DFT results

With HSE06 hybrid DFT, we obtain for TiOF2 (titanium oxyfluoride) [P4/mmm, no. 123] a calculated band gap of 3.82 eV. In the lab, TiOF2 (cubic, Pm-3m) shows a band gap of 2.97 eV (powder, UV-Vis diffuse reflectance).
Calculations on HfO8Ti3 [Pmmm, no. 47] with r2SCAN meta-GGA yield a hole mass (harmonic mean over directions) of 2.173 m_e.